formula; symmetry; case; functional; remark; result; measured
YNi5; P6/mmm; (11-21) surface; DFT-r2SCAN; -; surface energy 2.06 J/m2; -
Tb2Fe3Si5; P4/mnc; -; DFT-r2SCAN; -; formation energy from the elements -0.57 eV atom⁻¹; -
tetragonal MgAg₂GeS₄; I-4, No. 82; temperature: 300; Boltzmann equation in PET-MAD, on a structure that the potential relaxed and DFT didn't; -; "average lattice thermal conductivity at 300 K from the Boltzmann transport equation with a machine-learned potential 0.72 W m-1 K-1; MLIP-BTE lattice thermal conductivity κ_L in the best-conducting direction at 300 K 0.75 W m-1 K-1; lattice thermal conductivity along the least conductive direction at 300 K (BTE, machine-learned potential) 0.67 W m-1 K-1; MLIP-based Boltzmann-transport lattice thermal conductivity anisotropy (highest/lowest direction) at 300 K 1.11; average isotopically pure lattice thermal conductivity at 300 K (BTE, machine-learning potential) 0.73 W m-1 K-1; MLIP-predicted mean relative line width of the phonon modes at 300 K from the Peierls-Boltzmann equation 5.43 %"; -
monoclinic CsSrSiO₄H(10-1) surface; P2₁, No. 4; -; DFT-r2SCAN; -; VBM depth below vacuum 4.17 eV; -
ScTe3; P21/m; -; r2SCAN+rVV10; -; formation energy from the elements -0.80 eV atom⁻¹; -
rhombohedral LiMg₃Cu₈ intermetallic; R3m, No. 160; -; r2SCAN, from the Fermi surface; -; mean plasma energy ħω_p 5.68 eV; -
Nb3Mo; Fm-3m; -; DFT-r2SCAN; -; incompressibility 198 GPa; Nb0.75Mo0.25 (alloy, Im-3m): bulk modulus = 188.8 GPa (298 K, ultrasonic pulse superposition)
tetragonal ordered Ta₀.₅Nb₀.₅O₂; I4₁/a, No. 88; -; DD-r2SCANH with spin-orbit coupling; -; bandgap difference (lowest direct − fundamental, DD-r2SCANH) 0.10 eV; -
Ba(N3)Cl; P21/m; -; DFT-r2SCAN; -; "shear modulus 19 GPa; modulus of elasticity in tension 49 GPa"; -
ScPdSi; Pnma; -; DFT-r2SCAN; -; cell volume per atom 16.5 Å3/atom; -
trigonal actinium manganese oxide (AcMn₂O₆); P-31m, No. 162; gap: HSE06, wavelength: 193, period: 100, width: 30, height: 150; an index that was given by hand; with an index that was given by hand; "wire grid polarizer contrast ratio at 193 nm 19.9 dB; transmittance of the wire-grid polariser at a wavelength of 193 nm 36 %; n (film, λ = 193 nm) 1.95; film extinction coefficient at 193 nm 0.78"; -
monoclinic InRb₂Ge₄As₇; Cm, No. 8; temperature: 300; DFT-HSE06; -; "lattice thermal conductivity along the most conductive direction at 300 K from the Boltzmann transport equation with HSE06 2.61 W m-1 K-1; κ_L,avg (300 K, isotopically pure, BTE, HSE06) 1.24 W m-1 K-1; HSE06-BTE ratio of four-phonon to total scattering for heat-conducting modes at T = 300 K 18.0 %; Λ at κ_cum/κ_L = 0.5 (HSE06 phonon BTE, 300 K) 8.2 nm; BTE-calculated a-axis lattice thermal conductivity κ_L at T = 300 K at the HSE06 level 0.24 W m-1 K-1; HSE06 phonon thermal conductivity in the b direction at 300 K from Boltzmann transport theory 2.61 W m-1 K-1"; -